At the PBE level, CoMoTi [Amm2, #38] shows a volume of 14.6 Å³/atom.

At the vdW-DF-C09 level, potassium tetrafluoroargentate(II) [I4/mmm, #139] (biaxially strained by -1.5% in the (110) plane) shows a volume of 17.0 Å³/atom. In experiments on unstrained K2AgF4 (Cmce), the volume is 17.95 Å³/atom (200 K, diffraction).

At the PBE level, Al$_{2}$GaP$_{3}$ [Cm, #8] shows a volume of 20.9 Å³/atom.

According to PBEsol, WC-type molybdenum mononitride [P$\bar{6}$m2, #187] (biaxially strained by -1.5% in the (0001) plane) has a volume of 9.7 Å³/atom. When unstrained MoN (P63mc) is measured, the volume is 10.01 Å³/atom (diffraction).

According to MACE-MPA-0 (machine-learned potential), InTiZrN [P$\bar{6}$m2, #187] (biaxially strained by -2.25% in the (0001) plane) has a volume of 15.6 Å³/atom.

At the MACE-MPA-0 (machine-learned potential) level, GeSb$_{2}$Se$_{2}$Te$_{2}$ [R$\bar{3}$m, #166] (P = 4 GPa) shows a volume of 25.3 Å³/atom.

According to PBE+U, Re$_{2}$VRbO$_{8}$ [P$\bar{3}$m1, #164] has a volume of 19.2 Å³/atom.

According to PBE, AlGa$_{4}$As$_{3}$Sb$_{2}$ [Cm, #8] (biaxially strained by +0.8% in the (001) plane) has a volume of 26.4 Å³/atom.